Computed values

We ran SevenNet-l3i5 (machine-learned potential) on PrTiGe (P4/nmm) (+2.4% biaxial strain in the (100) plane) and found that its mean atomic volume is 23.4 Å³ per atom. In the lab, unstrained PrTiGe (P4/nmm) shows a volume of 22.24 Å³/atom (diffraction).
We ran LDA on Co2CuAl4 (C2/m) and found that its magnetization M is 0.21 μB/atom.